Simulation summary

* WSSe [P3m1]: HSE06+D3 calculated band gap 1.18 eV; vs experimental value: WSSe (R3m): optical gap 1.77 eV (film, 1 layer, 295 K, micro-photoluminescence peak)
* Pb$_{4}$CGe$_{3}$ [P3m1, #156]: HSE06 volume 27.7 Å³/atom
* Cu$_{2}$Ag [I4/mmm, #139], on the lattice of Pd2Ag: PBEsol elastic Debye temperature 230.7 K
* Mg$_{7}$Pb [P$\bar{6}$m2, #187]: r2SCAN density 3.400 g/cm³, mean distance to the nearest neighbour 3.137 Å, lattice constant a 6.324 Å, lattice constant c 5.321 Å, mean distance from the Pb site to its 12 nearest neighbours 3.203 Å
* BeCd$_{3}$Se$_{2}$Te$_{2}$ [Pmm2, #25], on the lattice of BeHg3Se2Te2: SG4 onset of strong absorption (10 per μm) 2.137 eV, reflectance at 589 nm 29.11 %, refractive index at 589 nm 3.278, extinction coefficient at 589 nm 0.442, refractive index at 193 nm 1.599, extinction coefficient at 193 nm 2.141
* Sr$_{12}$Si$_{3}$GeO$_{4}$ [Pm, #6], -1.5% uniaxial strain along [001]: PET-OMat-S (machine-learned potential) energy relative to the unstrained cell 1.257 meV/atom, uniaxial stress, positive in tension -1.044 GPa
* W$_{2}$Mo$_{8}$AlNi [P$\bar{1}$, #2]: N12 density of states within about 0.4 eV of the Fermi level 0.866 states/eV per atom
* WAl2 [P6422], at 6 GPa: LAK density of states within about 0.2 eV of the Fermi level 0.677 states/eV per atom
* PbCd3S4 [Cm]: PBE0 (remark: doubtful: it includes the strain energy of another functional's geometry) energy relative to the Pm order -0.241 meV/atom
* Fr$_{2}$HfH$_{6}$ [P$\bar{3}$m1, #164]: SCAN formation energy -0.16 eV/atom
* C$_{18}$H$_{16}$N$_{2}$O$_{4}$ [P$\bar{1}$, #2]: rVV10 formation energy -0.28 eV/atom
* NaLaSi$_{2}$O$_{6}$ [P4/mmm, #123]: SevenNet-l3i5 (machine-learned potential) formation energy -2.65 eV/atom